First-principles data

[DFT-PBEsol] GaAl4N2As3 (space group I-4m2): volume = 16.8 Å³/atom
[PET-OMat-S (machine-learned potential)] FeRh4 (space group No. 87) (remark: not the ground state): volume = 13.3 Å³/atom
[optPBE-vdW] Ag2GeS3 (space group No. 9): volume = 23.1 Å³/atom [expt.: Ag2GeS3 (Cmc21): volume 22.06 Å³/atom (diffraction)]
[DFT-PBEsol] Nb2WTiC4 (space group No. 156): volume = 10.9 Å³/atom
[PET-OMat-S (machine-learned potential)] Ta3NbCo2 (space group No. 42): volume = 15.6 Å³/atom
[PET-MAD-S 1.6 (machine-learned potential)] gold (space group No. 63): volume = 17.8 Å³/atom [expt.: Au (Fm-3m): volume 16.96 Å³/atom (diffraction)]
[r2SCAN+D3(BJ)+SOC] Hf2TeSeS8 (space group No. 2): volume = 22.7 Å³/atom
[r2SCAN+D3(BJ)] rubidium bisulfide (space group No. 63): volume = 25.1 Å³/atom
[rMS-RPBEl] NbNi2 (space group P6/mmm): volume = 12.8 Å³/atom
[DFT-PBEsol] MgAgCl3 (space group No. 162), -1.2% biaxial strain in the (11-20) plane: volume = 22.2 Å³/atom
[DFT (LDA)] IrAl5 (space group No. 47): volume = 14.6 Å³/atom
[HISS] NiAs-type scandium monotelluride (space group No. 194), -2% biaxial strain in the (11-20) plane: volume = 24.9 Å³/atom
[MS-PBEl] TaW2Mo (space group No. 71): volume = 16.1 Å³/atom
[BEEF-vdW] In4AlSb2P3 (space group No. 8): volume = 29.2 Å³/atom
[DFT-r2SCAN] SrBaO2 (space group No. 141): volume = 19.3 Å³/atom
[DFT-r2SCAN] AgCr4NiS8 (space group No. 216) (remark: doubtful): volume = 17.8 Å³/atom
[PET-MAD-S 1.6+D3(BJ) (machine-learned potential)] BaCa2Sb2 (space group No. 164): volume = 38.2 Å³/atom
[DFT-HSE06] Ca2In3GaTe8 (space group Pm), +2.4% biaxial strain in the (010) plane: volume = 35.1 Å³/atom
[DFT-HSE06] BaCaZn2Al2 (space group No. 164): volume = 25.6 Å³/atom
[DFT-PBEsol] Cd2ZnTe3 (space group No. 156), +1% biaxial strain in the (0001) plane: volume = 32.4 Å³/atom
[DFT-PBEsol] calcium dihydride (space group No. 225): volume = 12.9 Å³/atom [expt.: CaH2 (Pnma): volume 12.25 Å³/atom (150 K, diffraction)]
[DFT-PBEsol] SrV2PdO8 (space group No. 147): volume = 13.3 Å³/atom
[DFT-PBEsol] SnSi4C5 (space group P3m1): volume = 11.4 Å³/atom
[DFT-r2SCAN] BaMgO2 (space group No. 152): volume = 17.0 Å³/atom